Simulation summary

We ran r2SCAN meta-GGA on KNi2SbTe2 (P63/mmc) and found that its magnetization M is 0.00 μ_B/atom.
We ran r2SCAN meta-GGA on sodium aluminum sulfate (C2) and found that its formation energy from the elements is -1.93 eV atom⁻¹.
We ran HSE06 hybrid DFT on KCaBi (Pnma) and found that its calculated bandgap energy is 1.43 eV.
When Na2AgCl3 (I4/mmm) is calculated with r2SCAN+rVV10, the crystallographic density D_x is 3.39 g/cm^3, the decomposition energy (negative if stable) is 5 meV atom⁻¹ and the atomization energy per atom is 3.21 eV atom⁻¹.
We ran r2SCAN meta-GGA on TmAg4Zn (Cmc21) and found that its crystallographic density D_x is 10.08 g/cm^3, its decomposition energy (negative if stable) is 15 meV atom⁻¹ and its electronic density of states at the Fermi level N(E_F) is 0.46 per eV per atom.
When Sr2IrPtSn2 (Pmc21) is calculated with r2SCAN meta-GGA, the crystallographic density D_x is 9.21 g/cm^3, the decomposition energy (negative if stable) is 24 meV atom⁻¹, the atomization energy per atom is 4.56 eV atom⁻¹ and the electronic density of states at the Fermi level N(E_F) is 0.49 per eV per atom.
We ran r2SCAN+rVV10 on VSbO3 (R-3) and found that its crystallographic density D_x is 5.00 g/cm^3, its decomposition energy (negative if stable) is 35 meV atom⁻¹ and its atomization energy per atom is 5.32 eV atom⁻¹.
We ran r2SCAN+U on α-manganese molybdate and found that its max. atomic moment is 4.16 μ_B, its saturation magnetisation μ_0M_s is 0.00 T and its E(lowest non-FM order) − E(FM) is -4 meV per magnetic atom.
We ran r2SCAN meta-GGA on KNbO3 (Ima2) and found that its V/N is 15.6 Å^3/atom. In experiments on KNbO3 (P4mm), the volume is 12.98 Å³/atom (diffraction).
We ran r2SCAN meta-GGA on Mg2O(SO4) (I41/amd) (no spin) and found that its V/N is 11.1 Å^3/atom.
We ran r2SCAN meta-GGA on lutetium tantalate (P4/nbm) and found that its crystallographic density D_x is 10.71 g/cm^3, its decomposition energy (negative if stable) is 231 meV atom⁻¹ and its atomization energy per atom is 7.24 eV atom⁻¹. Experiment gives LuTaO4 (phase not stated) a density of 9.75 g/cm³.
When Li5Nd3C2 (P4/mmm) (compare: mixture) is calculated with DFT (PBEsol) (remark: 4f levels left out), the PBEsol equilibrium volume is 22.55 Å^3/atom and the formation energy calculated with the PBEsol functional is -0.031 eV atom⁻¹.
When RbMnCl2F (R3m) is calculated with r2SCAN+rVV10, the V/N is 23.9 Å^3/atom.
When Co3Ge (Pm-3m) is calculated with r2SCAN meta-GGA, the max. atomic moment is 1.68 μ_B, the magnitude of the spin polarisation P at the Fermi energy is 48 % and the E(lowest non-FM order) − E(FM) is 11 meV per magnetic atom.
We ran r2SCAN+rVV10 on Rb2PdI5Br (P4212) and found that its V/N is 37.0 Å^3/atom.
When LaRuSn2 (Cmcm) is calculated with DFT (PBE), the crystallographic density D_x is 8.31 g/cm^3, the atomization energy per atom is 4.86 eV atom⁻¹ and the electronic density of states at the Fermi level N(E_F) is 0.64 per eV per atom.
When BaCo4TcO7 (F-43m) is calculated with r2SCAN+U, the crystallographic density D_x is 5.93 g/cm^3 and the decomposition energy (negative if stable) is 54 meV atom⁻¹.
When HgGeF6 (R-3) is calculated with r2SCAN+rVV10, the shear modulus is 15 GPa and the Young's modulus is 39 GPa.
We ran r2SCAN+rVV10 on AgMnF6 (P-1) and found that its calculated minimum direct energy gap is 0.70 eV.
We ran r2SCAN meta-GGA on TmCo3B2 (P6/mmm) and found that its formation energy from the elements is -0.46 eV atom⁻¹.
We ran r2SCAN meta-GGA on ScTi4S5 (C2) and found that its V/N is 15.5 Å^3/atom.
When CaVO3 (C2/c) is calculated with r2SCAN meta-GGA, the magnetization M is 0.00 μ_B/atom.
We ran r2SCAN+rVV10 on Cs2Hg6Te7 (P42nm) and found that its magnetization M is 0.00 μ_B/atom.
When Ce3Ga (Pm-3m) is calculated with r2SCAN meta-GGA, the formation energy from the elements is -0.33 eV atom⁻¹.
We ran HSE06 hybrid DFT on Hf4Ta2O13 (C2) and found that its calculated bandgap energy is 5.11 eV.
We ran r2SCAN+U on PdVF7 (P-1) and found that its formation energy from the elements is -2.28 eV atom⁻¹.
We ran r2SCAN meta-GGA on SiTeS (R-3) and found that its r2SCAN-calculated ε_inf is 4.72.
When Fe2PdP (I-42m) is calculated with r2SCAN meta-GGA, the max. atomic moment is 2.64 μ_B, the saturation magnetisation μ_0M_s is 1.13 T, the magnitude of the spin polarisation P at the Fermi energy is 29 % and the E(lowest non-FM order) − E(FM) is 93.2 meV per magnetic atom.
When BaInAl (P-6m2) is calculated with r2SCAN meta-GGA, the formation energy from the elements is -0.44 eV atom⁻¹.
When Li2MnOSe (I4/mmm) (transition: Néel) is calculated with r2SCAN fit to orders, Monte Carlo, the Néel temperature T_N from a fit to the energies of magnetic orderings is 127 K.
When cinnabar-type mercury(II) oxide is calculated with r2SCAN+rVV10, the magnetization M is 0.00 μ_B/atom.
When AgYO2 (R-3m) is calculated with DFT (PBE), the magnetization M is 0.00 μ_B/atom.